Simulation summary

PET-OMAD-S (machine-learned potential) predicts that HfO₄Sn in I4₁md has a shear sound speed (polycrystalline) of 3.017 km s⁻¹ and an elastic Debye temperature θ_D of 436.4 K. DFT (PBE) gives KAg3Br4 in Pm-3m a shear sound speed (polycrystalline) of 1.325 km s⁻¹ and an elastic Debye temperature θ_D of 147.1 K. r²SCAN+D4 predicts that K4ICl3 in Pm-3m has a shear sound speed (polycrystalline) of 1.981 km s⁻¹ and an elastic Debye temperature θ_D of 201.2 K. DFT (PBEsol) predicts that ordered InSb₀.₅As₀.₅ in P-4m2 has a shear sound speed (polycrystalline) of 1.977 km s⁻¹ and an elastic Debye temperature θ_D of 208.4 K. DFT (PBEsol) predicts that zinc-blende ZnS in F-43m (+2.4% biaxial strain in the (001) plane) has a shear sound speed (polycrystalline) of 2.870 km s⁻¹ and an elastic Debye temperature θ_D of 354.7 K. Experimentally, unstrained ZnS (F-43m) has a transverse speed of sound of 2.78 km/s (from the shear modulus and density). Experimentally, unstrained ZnS (cubic, F-43m) has a Debye temperature of 315 K (300 K). PET-OMAD-S (machine-learned potential) predicts that ordered PbSe₀.₂₅S₀.₇₅ in Pm-3m has a shear sound speed (polycrystalline) of 1.767 km s⁻¹ and an elastic Debye temperature θ_D of 197.3 K. DFT (PBEsol) gives HgNa₂O₂ in I4/mmm (-4.5% (001) biaxial strain) a shear sound speed (polycrystalline) of 2.044 km s⁻¹ and an elastic Debye temperature θ_D of 280.8 K. DFT (PBEsol) predicts that Al₂Cu₃GaO₆ in C2/m has a shear sound speed (polycrystalline) of 3.678 km s⁻¹ and an elastic Debye temperature θ_D of 563.9 K. DFT (PBEsol) gives ordered Rb₀.₅K₀.₅Cl in P4/mmm a shear sound speed (polycrystalline) of 1.920 km s⁻¹ and an elastic Debye temperature θ_D of 198.7 K. Measurements on Rb0.5K0.5Cl (alloy, rock salt, Fm-3m) find a transverse speed of sound of 1.851 km/s (300 K, Hill average from single-crystal constants, resonance) and a Debye temperature of 191 K (300 K, from elastic constants, Hill average from single-crystal constants, resonance). DFT-LDA predicts that ordered LaAs₀.₂₅P₀.₇₅ in Pm-3m has a shear sound speed (polycrystalline) of 2.871 km s⁻¹ and an elastic Debye temperature θ_D of 318.1 K. PET-OMAD-S (machine-learned potential) predicts that B₆LuY₂ in R-3m has a shear sound speed (polycrystalline) of 4.651 km s⁻¹ and an elastic Debye temperature θ_D of 675.0 K. PET-OMAD-S (machine-learned potential) predicts that ordered Cd₀.₂₅Hg₀.₇₅S in P-43m has a shear sound speed (polycrystalline) of 1.472 km s⁻¹ and an elastic Debye temperature θ_D of 168.9 K. DFT (PBEsol) gives CuAu-ordered GaSb₀.₅As₀.₅ a shear sound speed (polycrystalline) of 2.546 km s⁻¹ and an elastic Debye temperature θ_D of 285.8 K. PET-OMAD-S (machine-learned potential) predicts that ordered CuI₀.₂₅Br₀.₇₅ in P-43m has a shear sound speed (polycrystalline) of 1.502 km s⁻¹ and an elastic Debye temperature θ_D of 177.8 K. DFT (PBEsol) gives ordered CdTe₀.₅Se₀.₅ in Cm a shear sound speed (polycrystalline) of 1.557 km s⁻¹ and an elastic Debye temperature θ_D of 165.9 K. PET-OMAD-S (machine-learned potential) gives B₆Hf₂Zr in R-3m a shear sound speed (polycrystalline) of 4.650 km s⁻¹ and an elastic Debye temperature θ_D of 709.0 K.